rhombohedral In$_{2}$AlGaS$_{6}$ in R3 by GW (G0W0 from PBE) -> calculated electronic band gap 1.77 eV
h-BN-type MgO, (11$\bar{2}$0)-oriented surface, 8.8 Å slab by DFT (LDA) -> calculated electronic band gap 3.10 eV [observed: bulk MgO (Fm-3m): band gap = 7.7 eV (approximate)]
trigonal In$_{2}$AlSb$_{3}$ in P3m1 by HSE06@PBE -> calculated electronic band gap 0.87 eV
rhombohedral In$_{2}$BiGaO$_{6}$ in R3 by rSCAN -> calculated electronic band gap 2.01 eV
RbGeBrI2 in Cm by PBE+D3(BJ) -> calculated electronic band gap 0.38 eV
monoclinic In$_{4}$GaAlAs$_{5}$P in Cm by DFT-PBE -> calculated electronic band gap 0.00 eV
monoclinic Cd$_{5}$HgS$_{6}$ in Pm by PBE0 -> calculated electronic band gap 2.48 eV
LaIrGe3 in I4mm, (100) surface, 8.9 Å film by DFT-r2SCAN -> calculated electronic band gap 0.00 eV [observed: bulk LaIrGe3 (I4mm): band gap = 0 eV (a metal, no gap)]
monoclinic Cd$_{2}$Zn$_{4}$S$_{3}$TeSe$_{2}$ in Cm by PBEsol0 -> calculated electronic band gap 1.88 eV
trigonal ScInN$_{2}$ in P3m1 by PBEsol0 -> calculated electronic band gap 2.38 eV
monoclinic LaYO$_{3}$ in P2/m by PBE0@PBE -> calculated electronic band gap 6.21 eV
tetragonal Al$_{3}$As$_{2}$P in I$\bar{4}$m2 by MS2 -> calculated electronic band gap 1.81 eV
ZrTiO4 in I41/a, (001) surface, 5.2 Å film by DFT-PBEsol -> calculated electronic band gap 3.23 eV [observed: bulk ZrTiO4 (alloy, Pbcn): band gap = 3.65 eV (diffuse reflectance at room temperature)]
tetragonal Pb$_{2}$HfZrO$_{6}$ in P4mm by PBEsol0 -> calculated electronic band gap 3.86 eV
hexagonal GaS in P$\bar{6}$m2 by PBE+D3(BJ) -> calculated electronic band gap 1.56 eV [observed: GaS (beta polytype, hexagonal, P63/mmc): band gap = 2.59 eV (77 K)]
Y2AlSi2 in Immm, (100) surface, 4.1 Å film by DFT-r2SCAN -> calculated electronic band gap 0.00 eV
rhombohedral CNH$_{6}$F in R3m by HSEsol -> calculated electronic band gap 7.92 eV
ZrO$_{2}$, slab model of the (001) surface, t ≈ 14 Å, outermost O atoms replaced with Se by HSE06@PBE -> calculated electronic band gap 3.01 eV
monoclinic SnSSe in C2/m, 2D slab, layer count 2 by PBE+D3(BJ) -> calculated electronic band gap 0.85 eV [observed: SnSSe (alloy, P-3m1): band gap = 1.59 eV (nanostructure, diffuse reflectance)]
CuAu-ordered Ga2SbAs in P-4m2 by DFT-PBE -> calculated electronic band gap 0.00 eV [observed: GaAs0.5Sb0.5 (alloy, F-43m): band gap = 0.81 eV]
orthorhombic NaLiH$_{4}$N$_{2}$ in Fdd2 by DFT-PBE -> calculated electronic band gap 2.36 eV
triclinic W$_{2}$MoN$_{3}$ in P1 by DFT-HSE06 -> calculated electronic band gap 0.00 eV
orthorhombic Se in Pbam, (1 1 0)-oriented surface, 7.2 Å slab by DFT (LDA) -> calculated electronic band gap 0.00 eV [observed: bulk Se (P3121): band gap = 1.8 eV (298 K)]
monoclinic In$_{6}$AlGaN$_{8}$ in Cm by DFT-PBEsol -> calculated electronic band gap 0.47 eV
L12 Pt$_{3}$Fe in Pm$\bar{3}$m by DFT-PBEsol (remark: not the ground state) -> calculated electronic band gap 0.00 eV
cubic Sr$_{2}$ZrTiO$_{6}$ in Fm$\bar{3}$m by DFT (LDA) -> calculated electronic band gap 2.41 eV
orthorhombic W$_{2}$Mo in Cmmm, (0 1 0)-oriented surface, 4.8 Å slab by DFT-r2SCAN -> calculated electronic band gap 0.00 eV
AlWRu in P3m1, (11-20) surface, 5.7 Å film by DFT-r2SCAN -> calculated electronic band gap 0.00 eV
trigonal Mg$_{2}$ZnO$_{3}$ in P$\bar{3}$m1, (10$\bar{1}$0)-oriented surface, 5.2 Å slab by DFT-PBEsol -> calculated electronic band gap 1.32 eV
CoCu3 in P4/mmm, (110) surface, 7.0 Å film by RPBE -> calculated electronic band gap 0.00 eV
tetragonal V$_{10}$B$_{4}$PbSi in I422 by DFT-PBEsol -> calculated electronic band gap 0.00 eV
MgSn2O3 in P21/m, (010) surface, 4.0 Å film by PBE0@PBE -> calculated electronic band gap 4.19 eV